Simulation summary

Ta6SnPb (Pm-3), neutral Sn vacancy, 32-atom cell by PBE (remark: doubtful: the average over energy may be far from the value at the Fermi level itself, and can even change the other way) → density of states within about 0.4 eV of the Fermi level 1.042 states/eV per atom
ThScAs2 (P4/mmm) by SCAN (remark: doubtful) → density of states within about 0.4 eV of the Fermi level 0.453 states/eV per atom
NbC (I4/mmm), neutral B interstitial, under +1.6% of biaxial strain in the (001) plane, 32-atom cell by PBE → density of states within about 0.4 eV of the Fermi level 0.357 states/eV per atom
NbCoCu (Imma), Mn-on-Nb substitution, 25% Mn-doped by PBEsol → density of states within about 0.4 eV of the Fermi level 1.111 states/eV per atom, spin polarisation near the Fermi level -12.84 %, net spin moment of the cell 4.749 μB, largest spin moment on one atom 3.117 μB
CsCl-type LiHg (Pm-3m), neutral Hg vacancy defect, 32-atom supercell by r2SCAN → density of states within about 0.4 eV of the Fermi level 0.307 states/eV per atom
HfZrTi2N4 (Pmm2), neutral Hf vacancy defect, 32-atom supercell by PBEsol → density of states within about 0.4 eV of the Fermi level 0.312 states/eV per atom
AlAg (P4/mmm), neutral antisite Ag on the Al sublattice (next to 12 Al), 24-atom supercell by r2SCAN (remark: doubtful) → density of states within about 0.4 eV of the Fermi level 0.291 states/eV per atom
IrCoSi4 (R-3m) by PBEsol → density of states within about 0.4 eV of the Fermi level 0.340 states/eV per atom
Co2Pd (P-3m1), Ga-on-Co substitution, site fraction 1/18 by LDA → density of states within about 0.4 eV of the Fermi level 1.077 states/eV per atom, spin polarisation near the Fermi level -46.19 %, net spin moment of the cell 29.28 μB, largest spin moment on one atom 1.654 μB
Pt3SeS5 (P3m1) by r2SCAN+rVV10 → density of states within about 0.4 eV of the Fermi level 0.116 states/eV per atom
CGe2Si5 (R3m), As-on-Ge substitution (site 2 of 2), site fraction 1/8 by PBE → density of states within about 0.4 eV of the Fermi level 0.115 states/eV per atom
SnNbVS6 (Cm), neutral S vacancy defect (next to 2 Sn and 1 V), 27-atom supercell by PBE+D3(BJ) → density of states within about 0.4 eV of the Fermi level 0.454 states/eV per atom, spin polarisation near the Fermi level 4.58 %, net spin moment of the cell 1.23 μB, largest spin moment on one atom 0.741 μB
zirconium nitride (P63/mmc) by PBE → density of states within about 0.4 eV of the Fermi level 0.273 states/eV per atom
HgGeSb2 (R3m), Si-on-Sb substitution (next to 3 Ge and 1 Hg), 7.14% Si-doped by PBEsol → density of states within about 0.4 eV of the Fermi level 0.344 states/eV per atom
Co4NiSi10 (R-3m) by PW91 → density of states within about 0.4 eV of the Fermi level 0.271 states/eV per atom
MoAlB MAB phase, neutral Al vacancy defect, 30-atom supercell by r2SCAN → density of states within about 0.4 eV of the Fermi level 0.228 states/eV per atom
A15 trichromium silicide, Ga-on-Si substitution, site fraction 1/8 by TPSS → density of states within about 0.4 eV of the Fermi level 0.706 states/eV per atom
Pt3TeSe5 (P3m1), neutral Se vacancy defect (site 1 of 5), 36-atom supercell by PBE+D3(BJ) → density of states within about 0.4 eV of the Fermi level 0.318 states/eV per atom
MgHg2N2 (P-3m1) by r2SCAN → density of states within about 0.4 eV of the Fermi level 0.401 states/eV per atom
Nb2Rh5Cu2Al5 (P4mm), Sn substituting for Al (site 4 of 5), 20% Sn by PBE (remark: doubtful: the average over energy may be far from the value at the Fermi level itself, and can even change the other way) → density of states within about 0.4 eV of the Fermi level 0.461 states/eV per atom
Pt3NiSi4 (Pm), Ga-on-Pt substitution (site 1 of 3), 16.7% Ga-doped by PBE → density of states within about 0.4 eV of the Fermi level 0.363 states/eV per atom
MnTe (P63/mmc) by r2SCAN+rVV10 (remark: not the ground state) → density of states within about 0.4 eV of the Fermi level 0.477 states/eV per atom, spin polarisation near the Fermi level 16.06 %, largest spin moment on one atom 4.007 μB [lab value: ordered moment 4.62 μB (for Mn, at 2 K, by neutron diffraction, on a single crystal)]
Hf4Zr2C5N (Pm) by PW91 → density of states within about 0.4 eV of the Fermi level 0.161 states/eV per atom
RuPtCu2Al8 (C222), neutral antisite Pt on the Cu sublattice (next to 8 Al and 2 Ru), 36-atom supercell by rSCAN → density of states within about 0.4 eV of the Fermi level 0.386 states/eV per atom
rutile iridium oxide, neutral H interstitial, 24-atom supercell by PBEsol (remark: doubtful: the average over energy may be far from the value at the Fermi level itself, and can even change the other way) → density of states within about 0.4 eV of the Fermi level 0.433 states/eV per atom
WMo3N4 (P-6m2), neutral N interstitial, 32-atom supercell by rSCAN → density of states within about 0.4 eV of the Fermi level 0.352 states/eV per atom
titanium nitride (I4/mmm), +0.75% biaxial strain in the (001) plane by PBEsol → density of states within about 0.4 eV of the Fermi level 0.412 states/eV per atom
LiCo2O4 (P2/m), neutral Co vacancy defect (site 1 of 2), 28-atom supercell by PBE → density of states within about 0.4 eV of the Fermi level 0.514 states/eV per atom, spin polarisation near the Fermi level -64.75 %, net spin moment of the cell 6.999 μB, largest spin moment on one atom 0.683 μB
TaMoS4 (P-6m2), Nb substituting for Mo, 1 in 4 by optB88-vdW (remark: doubtful) → density of states within about 0.4 eV of the Fermi level 0.451 states/eV per atom
AuCu2AsS4 (P-42m) by PBE+D4 → density of states within about 0.4 eV of the Fermi level 0.477 states/eV per atom
Zr3InCN3 (P4/mmm) by WC (remark: doubtful) → density of states within about 0.4 eV of the Fermi level 0.218 states/eV per atom
Ti4C3N (R-3m), neutral C vacancy defect (site 2 of 2), 32-atom supercell by PBE → density of states within about 0.4 eV of the Fermi level 0.278 states/eV per atom